Calculated properties

hybrid DFT (HSE06) run on HfS3Se3Zr2, neutral S vacancy (V_S) (next to 1 Hf and 2 Zr) in a sheet, 27-atom cell, μi = μi(pure element) (remark: doubtful: it includes the strain energy of another functional's geometry) finished: formation enthalpy = 3.67 eV
hybrid DFT (HSE06) run on monoclinic Ba2O9V3 (P2_1) finished: a-axis length = 8.436 Å, b lattice parameter = 5.877 Å, cell length c = 9.373 Å, β (conventional cell) = 114.6 degrees; vs expt.: a = 8.117, b = 5.97, c = 9.29 Å (single crystal, single-crystal diffraction, on the paper's own axes)
r2SCAN-L run on trigonal As2CoZr6 (P31m) finished: electronic density of states near the Fermi level (within about 0.4 eV) = 0.860 states/eV per atom
LAK run on Ba2Bi (I4/mmm) finished: electronic density of states near the Fermi level (within about 0.4 eV) = 0.528 states/eV per atom
PET-OMat-S (machine-learned potential) run on rhombohedral CuGa4Ni2Y (11-20) surface (R-3m), 6.1 Å thick layer finished: surface energy per unit area = 1.09 J m-2
DFT (r2SCAN) run on rhombohedral Al3InSb4 (11-20) surface (R3m), 4.4 Å thick layer finished: calculated minimum direct energy gap = 1.758 eV
r2SCAN+rVV10 run on Mo2SSe2Te (Cm), sheet, 4 layers (remark: doubtful) finished: electron affinity χ = 4.13 eV
DFT (r2SCAN) run on Rb2CuAuCl2Br4 (I4/mmm), S substituting for Br, 1 in 12 finished: substitutional energy = 1.91 eV
r2SCAN+D4 run on Ga5AlSb6 (Pmm2), neutral H interstitial, 24-atom cell, from the pure elements (remark: doubtful: it includes the strain energy of another functional's geometry) finished: formation enthalpy = 1.52 eV
hybrid DFT (HSE06) run on MgNi2 (Fd-3m), Co substituting for Ni, 1 in 16 (remark: doubtful) finished: substitutional energy = -2.96 eV
SG4 run on monoclinic LaNi2Pt (C2/m), neutral Ni vacancy (V_Ni), 36 atoms/cell finished: electronic density of states near the Fermi level (within about 0.4 eV) = 0.878 states/eV per atom
rev-vdW-DF2 run on monoclinic Pt2SSe2Te (Pm), P substitutional on Te (P_Te) (site 2 of 2), 1 out of 4 finished: electronic density of states near the Fermi level (within about 0.4 eV) = 0.233 states/eV per atom